Simulation summary

Within rev-vdW-DF2, SnGeSeTe in Pm (at p = 1.5 GPa) (remark: doubtful: the gap is so narrow that the bands may be crossed or inverted) is found to have a calculated direct gap E$_{g}$,dir of 0.485 eV. SnSi$_{3}$ in R3m was studied in PW91, where its calculated direct gap E$_{g}$,dir equals 0.268 eV. HfZrO4 in P21/m (+2.25% shear strain between [100] and [010]) was studied in DFT (PBE), where its calculated direct gap E$_{g}$,dir equals 4.273 eV. InAlN2 in P3m1 was studied in GW (G0W0 from PBE), where its calculated direct gap E$_{g}$,dir equals 2.036 eV. Measurements on Al0.5In0.5N (alloy, wurtzite, P63mc) find an optical gap of 2.56 eV (film, sputtered on sapphire, degenerate n-type 10^20-10^21 cm-3, Burstein-Moss shifted). Within DFT (PBEsol), MgO in Fm$\bar{3}$m is found to have a calculated direct gap E$_{g}$,dir of 4.634 eV. Measurements on MgO (Fm-3m) find a band gap of 7.8 eV (direct). Within GW (G0W0 from PBE), Si$_{2}$CO$_{6}$ in C2 is found to have a calculated direct gap E$_{g}$,dir of 9.584 eV. Within revPBE, CdZnO$_{2}$ in P3m1 (-0.75% equibiaxial strain in (0001)) (remark: doubtful: the gap is so narrow that the bands may be crossed or inverted) is found to have a calculated direct gap E$_{g}$,dir of 0.102 eV. CdZnBr$_{4}$ in P2/m was studied in HSE06@PBE, where its calculated direct gap E$_{g}$,dir equals 4.070 eV. Within PBE0@PBE, beta-Si$_{3}$N$_{4}$ (ε$_{biax}$ = +1% in the (10$\bar{1}$0) plane, all other strains zero) is found to have a calculated direct gap E$_{g}$,dir of 6.572 eV. Measurements on unstrained Si3N4 (cubic spinel, Fd-3m) find a band gap of 4.8 eV (powder, soft X-ray absorption and emission spectroscopy). In$_{5}$AlSb$_{2}$As$_{4}$ in Pmm2 was studied in LAK, where its calculated direct gap E$_{g}$,dir equals 0.493 eV. Within PBE+U, Cu2InGaO4 in P-3m1 (+2.4% uniaxial strain along [1-100]) is found to have a calculated direct gap E$_{g}$,dir of 1.641 eV. Pb4SnSe5 in R-3m (+0.5% biaxial strain in the (0001) plane) was studied in DFT (LDA) (remark: doubtful: the gap is so narrow that the bands may be crossed or inverted), where its calculated direct gap E$_{g}$,dir equals 0.082 eV. SrTiO3 in P4mm (+1.6% biaxial strain in the (001) plane, other dimensions held) was studied in hybrid DFT (HSE06), where its calculated direct gap E$_{g}$,dir equals 3.719 eV. Measurements on unstrained SrTiO3 (cubic perovskite, Pm-3m) find a smallest direct gap of 3.75 eV. K2LiLuCl6 in R-3m was studied in hybrid DFT (HSE06), where its calculated direct gap E$_{g}$,dir equals 6.439 eV. Within PBEsol0, Ga$_{5}$InN$_{6}$ in R3 is found to have a calculated direct gap E$_{g}$,dir of 3.235 eV. Within HSE06@PBE, LiTaO$_{3}$ in Pnma is found to have a calculated direct gap E$_{g}$,dir of 4.479 eV. When LiTaO3 (R3c) is measured, the smallest direct gap is 4.9 eV (298 K). Within HSEsol, ZrSSe in P3m1 is found to have a calculated direct gap E$_{g}$,dir of 1.993 eV. GaVO$_{4}$ in Cmmm (at the lattice parameters of AlVO$_{4}$) was studied in DFT (PBEsol), where its calculated direct gap E$_{g}$,dir equals 0.378 eV. Within WC, ZrTiO4 in I-4m2 (+4.5% biaxial strain in the (001) plane, other dimensions held) is found to have a calculated direct gap E$_{g}$,dir of 2.264 eV. Experiment gives unstrained ZrTiO4 (alloy, Pbcn) a band gap of 3.65 eV (diffuse reflectance at room temperature). elpasolite Cs$_{2}$NaInCl$_{6}$ (+0.8% equibiaxial strain in (001)) was studied in HSE06@PBE, where its calculated direct gap E$_{g}$,dir equals 4.530 eV. Measurements on unstrained Cs2NaInCl6 (Fm-3m) find an optical gap of 4.9 eV (powder, UV-vis absorption). Within DFT (PBE), GeS2 in P42/nmc is found to have a calculated direct gap E$_{g}$,dir of 1.214 eV. Si$_{2}$GeO$_{6}$ in C222 (-2.4% equibiaxial strain in (001)) was studied in PBE0@PBE, where its calculated direct gap E$_{g}$,dir equals 7.330 eV. Within DFT (PBEsol), Sc$_{3}$GaN$_{4}$ in P4/mmm is found to have a calculated direct gap E$_{g}$,dir of 0.202 eV. Within PBE+D3(BJ), B3 AlAs (ε_[001] = +4.5%, uniaxial) is found to have a calculated direct gap E$_{g}$,dir of 1.766 eV. In experiments on unstrained AlAs (F-43m), the smallest direct gap is 3.02 eV (300 K). Within rSCAN, rhombohedral perovskite CsGeCl$_{3}$ (ε_[1$\bar{1}$00] = +0.75%, uniaxial) is found to have a calculated direct gap E$_{g}$,dir of 2.227 eV. Hf$_{3}$ZrO$_{8}$ in Amm2 (+1.5% equibiaxial strain in (010)) was studied in HSE06@PBE, where its calculated direct gap E$_{g}$,dir equals 6.451 eV. Sn$_{3}$SiO$_{8}$ in C2/m (at the lattice parameters of Ge$_{3}$SiO$_{8}$) was studied in hybrid DFT (HSE06), where its calculated direct gap E$_{g}$,dir equals 5.393 eV. Within PBE+D3(BJ), Mo$_{2}$SSe$_{3}$ in P3m1 is found to have a calculated direct gap E$_{g}$,dir of 1.190 eV. GeSiO4 in Cc was studied in PBE0@PBE, where its calculated direct gap E$_{g}$,dir equals 6.822 eV. WMo$_{3}$Se$_{8}$ in P$\bar{6}$m2 (ε_[1$\bar{1}$00] = +1%, uniaxial) was studied in r2SCAN+D3(BJ), where its calculated direct gap E$_{g}$,dir equals 1.415 eV. CdAs$_{2}$O$_{6}$ in P$\bar{3}$1m was studied in DFT (r2SCAN), where its calculated direct gap E$_{g}$,dir equals 3.364 eV. HfPtS$_{4}$ in C2/m (at the lattice parameters of TiPtS$_{4}$) was studied in PBE+D3(BJ), where its calculated direct gap E$_{g}$,dir equals 0.561 eV.